First-principles data

| Formula | Symmetry | System | Theory | Theoretical band gap [eV] | experiment |
|---|---|---|---|---|---|
| tetragonal yttrium oxyfluoride | #129 | - | HSE06@PBE | 6.66 | YOF (R-3m): band gap 7.2 eV (powder) |
| HZO (HfZrO4) | #7 | (001) biaxial strain, ε∥ = -2.4%, ε⊥ = 0 | HSE06@PBE | 6.22 | - |